* Mn2Cr3AlS8 in R-3m: r2SCAN largest spin moment on one atom 4.270 μB
* KVSe2 in P63/mmc, (11-20) surface, 3.5 Å film: HSE06 largest spin moment on one atom 2.017 μB
* γ-CuMoO4: LDA largest spin moment on one atom 0.580 μB
* NbOBrI2 in C2, neutral bromine vacancy defect, 30-atom cell: PBEsol (remark: doubtful: differences from other cells or methods may come from unequal k-meshes, smearings or other settings) largest spin moment on one atom 0.413 μB
* NiTaO4 in I41md: PBEsol largest spin moment on one atom 0.790 μB
* Sr2FeAuO6 in R-3: HSE06 (remark: not the ground state) largest spin moment on one atom 4.057 μB
* Zn2V3O8 in C2/m: r2SCAN+D3(BJ)-ATM largest spin moment on one atom 1.007 μB
* Li7TaO6 in R3, rhenium on the tantalum site, 1 in 4: r2SCAN (remark: doubtful) largest spin moment on one atom 1.088 μB
* Cu4CoSi2S7 in C2: r2SCANh (remark: not the ground state) largest spin moment on one atom 2.456 μB
* H6Cu3NiO6Cl2 in R-3m: HSE06 largest spin moment on one atom 1.730 μB
* ZrNbCo4 in F-43m: BLYP (remark: doubtful) largest spin moment on one atom 0.003 μB
* InZnVF6 in P312, (11-20) surface, 8.0 Å film: HISS largest spin moment on one atom 1.653 μB
* GdTe3 in Cmcm, two-dimensional (2D) nanosheet, 2 layers: r2SCAN+D3(BJ) largest spin moment on one atom 6.791 μB
* Ca2CuFeO3Se in P4/nmm: HSE03 largest spin moment on one atom 4.030 μB [observed: Ca2CuFeO3Se (P-42m): ordered moment 4.02 μB (for Fe, 8 K, neutron powder diffraction)]
* Fr4TeO5 in I4, Nb substituting for Te, 1 in 4: OFR2 (remark: doubtful: the cell's symmetry or starting geometry may have kept it from a lower structure) largest spin moment on one atom 0.224 μB
* VGeO4 in I-4: r2SCAN largest spin moment on one atom 0.798 μB